DFT results

According to vdW-DF-cx, potassium fluoride (Fm-3m) has a calculated E_g (direct) of 6.37 eV. As measured, KF (Fm-3m) has a band gap of 10.7 eV (rocksalt).
At the DD-RSH-CAM with spin-orbit coupling level, monoclinic germanium monophosphide (C2/m) (r2SCAN+rVV10 optimized structure) shows a calculated E_g (direct) of 1.32 eV. In the lab, it shows a band gap of 0.9 eV.
At the r2SCAN meta-GGA level, 1T-platinum(IV) sulfide (P-3m1) shows a calculated E_g (direct) of 1.33 eV.
At the PBE0 level, gadolinium orthoaluminate perovskite (Pnma) shows a calculated E_g (direct) of 7.67 eV. When GdAlO3 (Pnma) is measured, the optical gap is 7.08 eV (host exciton energy).
At the r²SCANh level, caesium bismuth telluride (C2/m) shows a calculated E_g (direct) of 0.96 eV. When it is measured, the band gap is 0.1 eV (approximate value).
According to QSGW with the vertex, Mg2Si (Fm-3m) (on the r2SCAN structure) has a calculated E_g (direct) of 2.47 eV. When it is measured, the smallest direct gap is 2.27 eV (antifluorite, E0 transition at k = 0, tentative assignment, electroreflectance).
At the B3LYP level, triclinic disilver dimolybdate (remark: it relaxed far from the starting structure) shows a calculated E_g (direct) of 3.79 eV. When Ag2Mo2O7 (P-1) is measured, the smallest direct gap is 2.71 eV (diffuse reflectance).
According to HSE06 hybrid DFT, LiSrBO3 (P21/c) has a calculated E_g (direct) of 6.41 eV.
At the QSGW with the vertex level, NaB15 (Imma) (HSE06-optimized structure) shows a calculated E_g (direct) of 0.90 eV.
According to B3LYP, Ba8Sn4S15 (Pca21) has a calculated E_g (direct) of 3.34 eV. As measured, it has a band gap of 2.31 eV (orthorhombic).
At the GLLB-SC level, half-Heusler LiCdP (F-43m) (on the r2SCAN structure) shows a calculated E_g (direct) of 1.42 eV. Experiment gives it a band gap of 1.3 eV (half-Heusler).
According to r²SCANh, FeSb2O4 (P42/mbc) has a calculated E_g (direct) of 1.29 eV.